Calculated properties

With GGA-PBEsol, we obtain for ordered Ge$_{0.5}$Si$_{0.5}$O$_{2}$ in Cc, No. 9 (+1.6% (001) biaxial strain, out-of-plane dimension fixed) a calculated min. direct gap of 4.068 eV.
Calculations on an ultrathin sheet of InTe with HSE06@PBE yield a calculated min. direct gap of 1.968 eV.
With HSE03, we obtain for SnSi$_{2}$O$_{6}$ in C222, No. 21 a calculated min. direct gap of 4.870 eV.
Calculations on an ultrathin sheet of ordered PbS$_{0.5}$Se$_{0.5}$ (in-plane ε$_{xx}$ = ε$_{yy}$ = +0.75%) with WC yield a calculated min. direct gap of 1.260 eV.
Calculations on K2SnGeCl6 in Pm (-1.5% biaxial strain in the (100) plane) with DFT-LDA yield a calculated min. direct gap of 3.114 eV.
Calculations on SnSSe in Cm, No. 8 ((100) in-plane biaxial strain of +2.4%) with GLLB-SC yield a calculated min. direct gap of 1.364 eV.
Calculations on antifluorite Na$_{2}$S ((001) in-plane biaxial strain of +1.6%) with DFT-LDA yield a calculated min. direct gap of 2.116 eV.
With GGA-PBE, we obtain for Ga$_{2}$AlN$_{3}$ in P3m1, No. 156 (pressurized to 6 GPa) a calculated min. direct gap of 2.386 eV. As measured, Ga2AlN3 (alloy, P63mc) has a band gap of 4.09 eV (film, photoluminescence peak).